Calculated properties

Q: What does LDA give for rhombohedral BiAgLi2Br6 (R3)?
A: The volume is 25 Å³/atom.

Q: What does HSE give for orthorhombic ordered NaBr0.75Cl0.25 (Amm2)?
A: The volume is 36 Å³/atom.

When unstrained WS2 (R3m) is measured, the volume is 17.74 Å³/atom (diffraction).
Q: What does PET-OMAD-S+D3(BJ) (machine-learned potential) give for 3R-WS2 (R3m) (-2.4% uniaxial strain along [1-100])?
A: The volume is 16 Å³/atom.

Task: estimate the vdW-DF2 result for SrCaRh2Ge2 (P4mm).
Answer: density of states within about 0.2 eV of the Fermi level 0.626 states/eV per atom

Task: estimate the PET-MAD-S 1.6 (machine-learned potential) result for orthorhombic SnGe2Pb2 (Imm2).
Answer: shear modulus (Hill average) 18.39 GPa, Young's modulus (Hill average) 48.35 GPa, Poisson's ratio (Hill average) 0.314, longitudinal speed of sound in a polycrystal 3.135 km/s, transverse speed of sound in a polycrystal 1.631 km/s and elastic Debye temperature 170.1 K

Q: What does r²SCAN give for tetragonal InGe (P4/mmm)?
A: The density is 6.976 g/cm³, the mean distance to the nearest neighbour is 3.099 Å, the lattice constant a is 3.323 Å, the lattice constant c is 4.042 Å and the mean distance from the Ge site to its 12 nearest neighbours is 3.174 Å.

Q: What does r²SCAN give for SrHg3Ga (I4mm) (+0.75% uniaxial strain along [100])?
A: The lowest optical phonon at the zone centre (negative if imaginary) is 21.45 cm⁻¹.

Task: estimate the r2SCAN+rVV10 result for hexagonal TaLuAs2 (P6_3/mmc).
Answer: formation energy -1.0 eV/atom

Q: What does BLYP give for Cd5OSe4 (I-4m2) (remark: doubtful: it includes the strain energy of another functional's geometry)?
A: The formation energy is -0.7 eV/atom.

Task: estimate the r²SCAN result for orthorhombic Ir2CoScB2 (Cccm) (-2% isotropic strain within the (010) plane).
Answer: volume 12 Å³/atom

Task: estimate the r²SCAN result for tetragonal ordered Cs0.5Rb0.5K2TeH (I4/mmm) (uniaxially strained by -4.5% along [110], zero transverse strain).
Answer: energy relative to the unstrained cell 7.619 meV/atom and uniaxial stress, positive in tension -1.706 GPa

Task: estimate the GGA-PBEsol result for hexagonal SnInLi6 (P-6m2) (remark: without LO-TO splitting).
Answer: highest zone-center phonon frequency 369 cm-1

Task: estimate the GGA-PBEsol result for IrCo3Si4 (R3).
Answer: lowest optical phonon at the zone centre (negative if imaginary) 148.0 cm⁻¹

Q: What does LDA give for tetragonal CSi4 (I-4m2)?
A: The volume is 15 Å³/atom.

Task: estimate the optB88-vdW result for Ta3NbAsSb3 (Cm).
Answer: density of states within about 0.2 eV of the Fermi level 0.245 states/eV per atom

Q: What does r²SCAN give for tetragonal Al2GaN3 (P4/nmm) (under an applied pressure of 20 GPa)?
A: The lowest optical phonon at the zone centre (negative if imaginary) is 168.1 cm⁻¹, the mean lattice thermal conductivity at 300 K is 43.99 W/(m K), the lattice thermal conductivity across the c axis at 300 K is 50.27 W/(m K), the lattice thermal conductivity along the c axis at 300 K is 31.44 W/(m K) and the mean lattice thermal conductivity at 300 K with a single isotope of each element is 44.47 W/(m K).

Q: What does r²SCAN give for CsNa2P (R-3m)?
A: The mean electron effective mass is 0.18 m_e.

Task: estimate the PET-OMAD-S (machine-learned potential) result for triclinic Cu2TlCsBr3Cl (P1).
Answer: transverse speed of sound in a polycrystal 0.901 km/s and elastic Debye temperature 94.15 K

Q: What does r²SCAN give for CsLiZnTe2 (P3m1)?
A: The formation energy is -1.0 eV/atom.

Q: What does SevenNet-l3i5 (machine-learned potential) give for tetragonal AlPtRuNb (I-4m2)?
A: The elastic constant C44 is 54.43 GPa and the Poisson's ratio (Hill average) is 0.406.

Q: What does r²SCAN give for cubic Cr7Ge (Pm-3) (-0.5% isotropic strain within the (001) plane)?
A: The density is 7.834 g/cm³, the mean distance to the nearest neighbour is 2.305 Å, the shortest distance from Cr to its first shell of neighbours is 2.225 Å, the longest distance from Cr to its first shell of neighbours is 2.778 Å and the strain normal to the (001) plane is 0.278 %.

Task: estimate the r²SCAN result for cubic Pd2ZrMg (Fm-3m).
Answer: lowest optical phonon at the zone centre (negative if imaginary) 88.80 cm⁻¹

Q: What does sX-LDA give for cubic SnPtLaLi (F-43m) (in the LiScPtSn lattice)?
A: The computed band gap is 0.9 eV.

Task: estimate the RPA@r2SCAN result for trigonal TePI (P3m1).
Answer: formation energy 0.0 eV/atom